{"formula": "hydrogen chloride", "sg": "Pnma, no. 62", "xc": "r2SCAN+D3(BJ)", "electron effective mass [m₀]": 0.48}
{"formula": "Cd4SnSiO8", "sg": "P2/m", "case": "at 4.5 GPa", "xc": "r²SCAN", "remark": "doubtful", "hole conductivity effective mass (directional harmonic mean) [m₀]": 5.185}
{"formula": "Rh3Ru5", "sg": "I-4m2, no. 119", "xc": "PET-OMAD-S (machine-learned potential)", "Voigt–Reuss–Hill shear modulus [GPa]": 201.1, "VRH-averaged elastic modulus E [GPa]": 494.4, "elastic stiffness constant C11 [GPa]": 527.7, "elastic stiffness constant C12 [GPa]": 191.0, "elastic stiffness constant C13 [GPa]": 194.6, "elastic stiffness constant C33 [GPa]": 523.0}
{"formula": "Sr2BaPBi", "sg": "P4/mmm, no. 123", "xc": "HSE06", "calculated minimum direct energy gap [eV]": 0.234}
{"formula": "CaPS3", "sg": "R-3", "xc": "PBEsol+D3(BJ)", "electron effective mass [m₀]": 0.95}
{"formula": "PtPd3Ni4", "sg": "I4/mmm, no. 139", "case": "+3% biaxial strain in the (001) plane", "xc": "SevenNet-l3i5 (machine-learned potential)", "E_strained − E_unstrained [meV/atom]": 9.807, "mean in-plane stress σ_∥ (positive = tensile) [GPa]": 3.484}
{"formula": "ordered LaPtSi0.5Ge1.5", "sg": "Amm2, no. 38", "case": "-3% uniaxial strain along [001]", "xc": "GGA-PBEsol", "cell volume per atom [Å³ per atom]": 20.2}
{"formula": "BaAg2SiTeS2Se", "sg": "P1, no. 1", "xc": "HSE06", "calculated band gap [eV]": 1.40}
{"formula": "MgCu2SiSSe3", "sg": "Cm, no. 8", "case": "+1.6% biaxial strain in the (001) plane, other dimensions held", "xc": "MS2", "hole conductivity effective mass (directional harmonic mean) [m₀]": 0.541}
{"formula": "Pt2NiPdSe8", "sg": "P-1, no. 2", "case": "on the lattice of Pt2NiPdS8", "xc": "r2SCAN+rVV10", "near-Fermi-level density of states (DOS, window half-width ≈ 0.4 eV) [states/eV per atom]": 0.365}
{"formula": "Ba2HgSbBi", "sg": "Cmc21", "case": "-0.75% biaxial strain in the (001) plane", "xc": "r²SCAN", "maximum first-shell Ba–neighbour separation r_max [angstrom]": 3.573, "relative change in the (001) interplanar spacing [%]": 1.015}
{"formula": "V2O", "sg": "P-3m1, no. 164", "xc": "r2SCAN+rVV10", "near-Fermi-level density of states (DOS, window half-width ≈ 0.2 eV) [states/eV per atom]": 0.649, "average Fermi velocity [10⁵ m/s]": 2.604}
{"formula": "Cs2TlBr3", "sg": "Immm, no. 71", "xc": "GGA-PBEsol", "cell volume per atom [Å³ per atom]": 42.4}
{"formula": "Mg2SnCdSe4", "sg": "C2/m", "xc": "r²SCAN", "bulk modulus K [GPa]": 63}
{"formula": "Co6Ni2AgAl6", "sg": "Fmmm, no. 69", "xc": "r²SCAN", "near-Fermi-level density of states (DOS, window half-width ≈ 0.4 eV) [states/eV per atom]": 0.630, "spin polarization ratio near the Fermi energy [%]": -46.99, "largest atomic spin magnetic moment [μB]": 1.587}
{"formula": "ordered InAlAs0.5P2.5", "sg": "I-4m2, no. 119", "xc": "PET-OMat-S (machine-learned potential)", "formation energy from the elements [eV/atom]": -0.22}
{"formula": "V6Cr2Mo3In", "sg": "Immm, no. 71", "case": "at 9 GPa", "xc": "r2SCAN+SOC", "near-Fermi-level density of states (DOS, window half-width ≈ 0.4 eV) [states/eV per atom]": 0.739}
{"formula": "PbHgSeTe", "sg": "Pmm2", "xc": "PET-OMat-S (machine-learned potential)", "lowest q = 0 optical phonon frequency ν_opt (minus sign if imaginary) [cm^-1]": 20.79}
{"formula": "antifluorite lithium selenide", "xc": "MACE-MPA-0 (machine-learned potential)", "cell volume per atom [Å³ per atom]": 18.5, "experiment": "volume 18.05 Å³/atom (diffraction)"}
{"formula": "face-centered cubic xenon", "xc": "LDA", "calculated band gap [eV]": 5.77, "experiment": "band gap 9.3 eV (fcc)"}
{"formula": "Au4Ni3", "sg": "Cm, no. 8", "xc": "GGA-PBEsol", "cell volume per atom [Å³ per atom]": 14.3}
{"formula": "gallium(III) sulfide", "sg": "Cm, no. 8", "case": "+1.6% uniaxial strain along [001]", "xc": "MACE-MPA-0 (machine-learned potential)", "cell volume per atom [Å³ per atom]": 25.4, "experiment": "unstrained Ga2S3 (Cc): volume 21.34 Å³/atom (294 K, diffraction)"}
{"formula": "dinickel germanide", "sg": "P63/mmc, no. 194", "case": "-1.6% uniaxial strain along [11-20]", "xc": "LDA", "near-Fermi-level density of states (DOS, window half-width ≈ 0.2 eV) [states/eV per atom]": 0.617}
{"formula": "MgCaSTe", "sg": "Amm2", "xc": "r²SCAN", "cell volume per atom [Å³ per atom]": 26.9}
{"formula": "Ba2TeSe2", "sg": "I4/mmm, no. 139", "xc": "LDA", "hole conductivity effective mass (directional harmonic mean) [m₀]": 0.603, "50th-percentile optical transition energy [eV]": 3.762}
{"formula": "CrNi7", "sg": "Fm-3m, no. 225", "xc": "RPA@PBEsol", "remark": "doubtful: it includes the strain energy of another functional's geometry", "formation energy from the elements [eV/atom]": 0.06}
{"formula": "RbBaHgBi", "sg": "F-43m", "xc": "TPSS", "hole conductivity effective mass (directional harmonic mean) [m₀]": 0.421}
{"formula": "InAl2P2Sb", "sg": "Cm, no. 8", "xc": "AM05", "remark": "doubtful", "hole conductivity effective mass (directional harmonic mean) [m₀]": 0.241}
{"formula": "LiScSe2", "sg": "P3m1, no. 156", "xc": "GGA-PBEsol", "formation energy from the elements [eV/atom]": -1.57}
{"formula": "Y2TiLi6", "sg": "P6/mmm, no. 191", "xc": "GGA-PBEsol", "lowest q = 0 optical phonon frequency ν_opt (minus sign if imaginary) [cm^-1]": 42.36}
{"formula": "C11H8BrN3O", "sg": "P-1, no. 2", "xc": "HSE06+D3", "cell volume per atom [Å³ per atom]": 10.9, "experiment": "volume 10.68 Å³/atom (120 K, diffraction)"}
{"formula": "Hf2V7C6", "sg": "P1, no. 1", "case": "on the lattice of Hf2Nb7C6", "xc": "HSE06", "calculated band gap [eV]": 0.00}